MnAl (P4/mmm): calculated and measured properties

Lattice constant c. Calculations give 3.417 Å with DFT-PBEsol. Experiment gives 3.54 Å (τ, tetragonally distorted CsCl type) and 3.608 Å (powder, synchrotron X-ray diffraction).

Lattice constant a. Calculations give 2.73 Å with DFT-PBEsol. Experiment gives 2.77 Å (τ, tetragonally distorted CsCl type).